Simulation summary

Cs3NaMoWO8 (P3m1), +1% equibiaxial strain in (0001), other strain components zero; r²SCAN; lowest optical phonon at the zone centre (negative if imaginary) 29.32 cm⁻¹; mean electronic relative permittivity 2.688; long-wavelength refractive index (mean over directions) 1.639; birefringence (extraordinary less ordinary index) 0.033
MgCN2 (R-3m), +0.5% biaxial strain in the (11-20) plane; r²SCAN; volume 10.9 Å³/atom
Fr2ZnTe2 (Ibam); GGA-PBEsol; elastic Debye temperature 94.67 K
LaMn2GeSi (I4mm); SevenNet-0 (machine-learned potential); energy of formation -0.53 eV/atom
Cs2SrZnBr6 (Fm-3m); GW (G0W0 from HSE06); calculated smallest direct gap 5.675 eV
GaTaO4 (Cmmm), uniaxial strain ∥ [100]: +3%, transverse dimensions constant; GW (G0W0 from PBE); calculated band gap 3.30 eV; vs observed: unstrained GaTaO4 (P2/c): band gap = 4.61 eV (powder, diffuse reflectance)
MoRh (P-6m2); optB88-vdW; calculated band gap 0.00 eV; vs observed: MoRh (phase not stated): band gap = 0 eV (a metal, no gap)
In2Ga2AlAs5 (R3m), on the lattice of In2Ga2AlP5; BEEF-vdW; calculated smallest direct gap 0.290 eV
HfRhCuSi2 (I-4m2); BEEF-vdW; density of states within about 0.2 eV of the Fermi level 0.434 states/eV per atom
Cu2CdTiS4 (I-42m), uniaxial strain ∥ [100]: -1.5%, transverse dimensions constant; GGA-PBEsol; lowest optical phonon at the zone centre (negative if imaginary) 54.94 cm⁻¹
NbVN2 (Pmc21); GGA-PBEsol (remark: doubtful); electron-phonon coupling constant λ 0.097; electrons' mean free path at 300 K 19.84 nm
Ba2AuO2F (R-3m); PET-OMAD-S (machine-learned potential); volume 22.1 Å³/atom